Measurements on FeCl2 (R-3m) find a volume of 21.91 Å³/atom (diffraction). Within rVV10, monoclinic iron(II) chloride [No. 4] (remark: not the ground state) is found to have a volume of 21 Å3/atom.

Al3B2P5 [I-4m2] was studied in TASK, where its electron effective mass m* equals 0.34 m0.

tetragonal BePbN2 [No. 122] (keeping the BeGeN2 lattice) was studied in PBEsol, where its G_Hill equals 78.76 GPa, its modulus of elasticity (Hill average) equals 220.3 GPa, its elastic modulus C11 equals 427.4 GPa, its elastic modulus C12 equals 352.9 GPa and its elastic modulus C13 equals 319.2 GPa.

In experiments on PtSn (P63/mmc), the formation enthalpy is -117 kJ/mol, or -0.607 eV/atom (NiAs type, 298 K). NiAs-type PtSn [No. 194] was studied in r2SCAN, where its heat of formation equals -0.6 eV/atom.

Within mBEEF, tetragonal In8P2As4BiSb [No. 121] is found to have a calculated E_g of 0.0 eV.

Fe2Sb3 [R-3c] (+1.5% biaxial strain in the (0001) plane) was studied in PBEsol, where its ΔE vs. the undeformed cell equals 3.935 meV atom⁻¹ and its average in-plane normal stress (+ tensile, − compressive) equals 2.231 GPa.

orthorhombic Ni4AgCu [No. 38] was studied in vdW-DF-C09, where its average DOS within approximately ±0.2 eV of the Fermi level equals 1.582 states/eV per atom, its spin polarisation near the Fermi level equals -73.69 % and its maximum site-projected spin moment equals 0.505 Bohr magnetons.

Within rev-vdW-DF2, monoclinic HfSn2PtTe8 [No. 10] (remark: doubtful: it relaxed to a cell whose proportions differ from the given one's by over 8%) is found to have a volume of 30 Å3/atom.

cubic HfCrRuAl [No. 216] (under biaxial strain of +0.8% in the (111) plane) was studied in PBEsol (remark: doubtful: the k-mesh, or the interpolation on it, may be too coarse), where its magnetic moment per atom equals 0.7 μ_B/atom.

Within r2SCAN, Ti2Rh [I4/mmm] (at 5 GPa) is found to have a volume of 15 Å3/atom.

Within HSE12s, triclinic C5H6N2O5 [No. 2] is found to have a calculated minimum direct band gap of 3.842 eV and a harmonic average of the effective mass of holes over crystal directions of 2.133 m0.

In experiments on unstrained B2O3 (P3121), the volume is 9.05 Å³/atom (diffraction). Within r2SCAN, α-boric oxide (uniaxial [0001] strain of +1.5%) is found to have a volume of 9 Å3/atom.

Within PBEsol, MgTa2O6 [C2/m] (remark: doubtful) is found to have a harmonic average of the effective mass of holes over crystal directions of 2.921 m0.

Within r2SCAN, hexagonal Ga4SbAs3 [No. 186] is found to have a G_Hill of 42.80 GPa, a modulus of elasticity (Hill average) of 105.8 GPa, an elastic modulus C11 of 128.5 GPa, an elastic modulus C12 of 42.06 GPa and an elastic modulus C13 of 26.55 GPa.

cubic MoPt3 [No. 221] was studied in AM05, where its volume equals 15 Å3/atom.

tetragonal Y4RuNi3 [No. 139] was studied in r2SCAN, where its volume equals 19 Å3/atom.